Calculated properties

Crystal & Space group & System & Functional & Remark & Result & observed \\
\hline
Nd2O2Se & P-3m1 & - & MACE-MPA-0 (machine-learned potential) & - & mean atomic volume 19.6 A^3/atom & volume 19.12 Å³/atom (diffraction) \\
ZrMo2O8 & C2/c & (010) biaxial strain, ε = -3% & GGA-PBE & doubtful & elastic strain energy 11.38 meV/atom & - \\
ZrVSi2 & Pmn2_1 & - & PET-OMat-S (machine-learned potential) & - & mean atomic volume 15.5 A^3/atom & - \\
IrPtNi2Si4 & Pm & - & BLYP & - & ΔH_f -0.44 eV per atom & - \\
Cu2O & Pn-3m & (001) biaxial strain, ε = +1.6% & RPBE & - & mean atomic volume 13.9 A^3/atom & unstrained Cu2O (Pn-3m): volume 12.96 Å³/atom (diffraction) \\
GaAl2AsSb2 & P3m1 & (0001) biaxial strain, ε = -0.75% & GGA-PBE & - & mean atomic volume 27.5 A^3/atom & - \\
NbH & I4/mmm & (001) biaxial strain, ε = -1.5% & r²SCAN & - & density of electronic states g(E) within roughly 0.2 eV on either side of the Fermi level 0.467 states/eV per atom; Fermi velocity averaged over the Fermi surface 5.121 10⁵ m/s; elastic strain energy 4.283 meV/atom; mean in-plane stress σ_∥ (positive = tensile) -3.965 GPa & - \\
IrCo2 & P-3m1 & under 5 GPa & GGA-PBEsol & not the ground state & lattice parameter a 2.582 Å; c-axis lattice parameter 6.090 Å; mass per unit volume 14.65 g/cm^3; mean NN distance 2.458 Å; shortest center-to-vertex distance in the Ir coordination polyhedron 2.581 Å; longest Ir–neighbour distance in the first coordination sphere 2.582 Å & - \\
Fe4STe3 & I4mm & - & LDA & doubtful: it includes the strain energy of another functional's geometry & ΔH_f -0.11 eV per atom & - \\
Hf3W5N8 & Pmm2 & on the lattice of Hf3Nb5N8 & WC & - & theoretical band-gap energy 0.00 eV & - \\
La2NiZnSe6 & R-3 & - & LAK & - & density of states at the Fermi energy 0.464 states/eV per atom & - \\
CoCu3Al3 & R3m & - & EAM (force field) & doubtful: it relaxed to a cell whose proportions differ from the given one's by over 8% & lowest zone-center optical phonon frequency (negative if imaginary) 40.88 cm-1 & - \\
Ta2NbCN2 & Cm & - & SevenNet-l3i5 (machine-learned potential) & - & mean atomic volume 11.9 A^3/atom & - \\
FeCrSi2 & P21 & - & GGA-PBEsol & - & density of electronic states g(E) within roughly 0.2 eV on either side of the Fermi level 0.919 states/eV per atom; spin polarisation of the electronic states near the Fermi level 4.62 %; largest local magnetic moment (spin contribution) 0.403 μB & - \\
ZnCdC2O6 & R-3 & - & LDA & - & mean electronic dielectric constant ε_∞ 3.510; static refractive index n(0) averaged over directions 1.873; optical birefringence (extraordinary minus ordinary) -0.256 & - \\
MnCrOS & Pm & - & GGA-PBE & - & ΔH_f -0.90 eV per atom & - \\